Computed values

Sc₃RuAu₂ in P4/mmm | r2SCAN | modulus of elasticity in shear 45.7 GPa | Young's modulus of elasticity 122 GPa | Poisson ratio (ν) 0.34 | ρ 9.53 g cm⁻³ | modulus of hydrostatic compression 127 GPa | universal anisotropy 0.08
BaPd₂SnSb in P4/nmm | r2SCAN | maximum ρλ over the transport axes 56.0 ×10⁻¹⁶ Ω m²
La2MgCBi in P4/mmm | r²SCAN+rVV10 | interband contribution to ε2 at 3 eV 12 | interband contribution to ε2 at 5 eV 9.1
Y₆CoZn₅ in Immm | r2SCAN | volume dependence of the magnetic moment, ∂ln m/∂ln V 0.42 | modulus of hydrostatic compression 65.5 GPa
ScZrCSe in P6₃mc | r2SCAN | real part ε1 of the complex permittivity for 633 nm light 9.2 | ε″(633 nm) 9.6
Tl₂HfSi₂O₇ in P2₁/m | r2SCAN | energy separation between the two highest valence bands 0.00 eV
La₃PtGe₃ in C2/m | r2SCAN | mean Bader charge on lanthanum atoms 1.42 e | mean Bader charge on platinum atoms -1.35 e | mean Bader charge on germanium atoms -0.96 e
In₆I₃BrCl₂ in C2/m | r²SCAN+rVV10 | enthalpy of formation -0.67 eV/atom
Mn₄ZnC₂As in P-6m2 | r2SCAN | enthalpy of formation -0.05 eV/atom
Li₂VF₆ in P4₂/mnm | r²SCAN+U | C11 92.9 GPa | C12 48.8 GPa | C13 31.5 GPa | C33 107 GPa | C44 35.0 GPa | C66 43.5 GPa
Ba8Ag2Ga in Cm | r2SCAN | maximum ρλ over the transport axes 91.3 ×10⁻¹⁶ Ω m² | degree of spin polarization of the current 35 %
Pd₂₀Te₇ in R-3 | r2SCAN | mean Bader atomic volume of palladium 16.5 Å3 | mean Bader atomic volume of tellurium 19.2 Å3
HfZrPdZn in P4mm | r2SCAN | magnitude of CQ(Zr) 8.86 MHz | highest Zr NQR frequency 2.63 MHz | electric field gradient Vzz at Pd -8.44 ×10²¹ V/m² | Pd quadrupolar asymmetry parameter ηQ 0.06 | magnitude of CQ(Pd) 135 MHz | highest Pd NQR frequency 40.4 MHz
ScAlB4 in Cmmm | r2SCAN | magnitude of CQ(Al) 1.14 MHz | highest Al NQR frequency 0.341 MHz
Sr₂Ca₆Mn₈O₂₃ in Pmm2 | r²SCAN+U | unscreened plasma frequency 2.04 eV | root mean square (RMS) electron velocity on the Fermi surface 4.91 ×10⁵ m/s | figure of merit ρ0λ 63.6 ×10⁻¹⁶ Ω m² | lowest free-carrier plasma energy 1.02 eV | maximum Drude plasma frequency 3.22 eV | ρ × λ (best axis) 27.5 ×10⁻¹⁶ Ω m²
CeAgGe in P6₃mc | r2SCAN | largest on-site spin moment (sphere-integrated) 1.02 μB | relative energy of the lowest-lying non-altermagnetic spin structure (lowest altermagnet taken as zero) -13 meV per magnetic atom [experiment: ordered moment 1.6 μB (for Ce, neutron powder diffraction)]
Sc(OH)I2·5H2O in P-1 | r2SCAN | r2SCAN gap without SOC 3.94 eV
Hf2Cu3Ag in P4mm | r2SCAN | number of electrons in occupied 5d states per Hf atom 3.3 | occupied Hf 5d band center relative to the Fermi level -2.70 eV | number of electrons in occupied 3d states per Cu atom 9.7 | occupied Cu 3d band center relative to the Fermi level -3.79 eV | number of electrons in occupied 4d states per Ag atom 9.7 | occupied Ag 4d band center relative to the Fermi level -6.01 eV
C₆H₁₈Cl₂N₁₈NiO₄ in P3 | r²SCAN+rVV10 | average volume per atom 9.1 Å³ per atom [experiment: volume 9.35 Å³/atom (298 K, diffraction)]
Ag₃Zn₂Al₂ in P-1 | r2SCAN | orbital-resolved DOS at EF for Ag 4d (eV⁻¹ per Ag atom) 0.045 | orbital-resolved DOS at EF for Zn 3d (eV⁻¹ per Zn atom) 0.009 | orbital-resolved DOS at EF for Al 3p (eV⁻¹ per Al atom) 0.36
Mg₂GaVO₆ in R3 | r2SCAN | energy above the convex hull 101 meV/atom | cohesive energy per atom 5.38 eV/atom | ρ 4.42 g cm⁻³
Sc₂Co₃Pt in R-3m | r2SCAN | spectral extent of optical hyperbolicity 0.00 eV | average interband ε₂ between 800 and 2500 nm 45
ZrRh5Ga4 in P4/mmm | r2SCAN | mean Bader charge on zirconium atoms 1.50 e | mean Bader charge on rhodium atoms -0.82 e | mean Bader charge on gallium atoms 0.65 e
Ca₂LaMoO₆ in P-1 | r²SCAN+U | average volume per atom 15.0 Å³ per atom
potassium metastannate (K₂SnO₃) in Pnma | r2SCAN | electric field gradient Vzz at K 1.79 ×10²¹ V/m² | K quadrupolar asymmetry parameter ηQ 0.40 | magnitude of CQ(K) 2.60 MHz | highest K NQR frequency 1.34 MHz | electric field gradient Vzz at Sn -8.08 ×10²¹ V/m² | Sn quadrupolar asymmetry parameter ηQ 0.49
VCo₉Al₂ in P4/mmm | r2SCAN | small-sphere absorption in water over the 400–700 nm range 13 μm²/μm³ | small-sphere absorption in water over the 700–1350 nm range 3.2 μm²/μm³
Ta₂Nb₅Pd in I4/mmm | r2SCAN | modulus of elasticity in shear 56.8 GPa | Young's modulus of elasticity 155 GPa | Poisson ratio (ν) 0.37 | ρ 11.1 g cm⁻³ | modulus of hydrostatic compression 192 GPa | universal anisotropy 0.22
BaSrCdAs₂ in Cmc2₁ | r²SCAN+rVV10 | number of electrons in occupied 4p states per As atom 4.8 | band center ε_4p − E_VBM of occupied As states -1.53 eV
AsOF3 in P1 | r²SCAN+rVV10 | hole effective mass at 14° from the a axis 2.1 m_e | hole effective mass at 13° from the c axis 4.1 m_e | mh* (10° from b*) 20 m_e
InGa₄Al in C2/m | r2SCAN | enthalpy of formation 0.08 eV/atom
Cs₂RbIrBr₆ in Fm-3m | r²SCAN+rVV10 | n-type DOS effective mass 1.5 m_e | CB effective density of states at 300 K 4.8e+19 per cm³ | energy separation between the two lowest conduction bands 0.32 eV | hole effective mass 3.8 m_e | hole density-of-states effective mass 13 m_e | effective density of states in the valence band at 300 K 1.2e+21 per cm³
Ni₂Rh in C2/c | r2SCAN | mean Bader charge on nickel atoms 0.13 e | mean Bader charge on rhodium atoms -0.26 e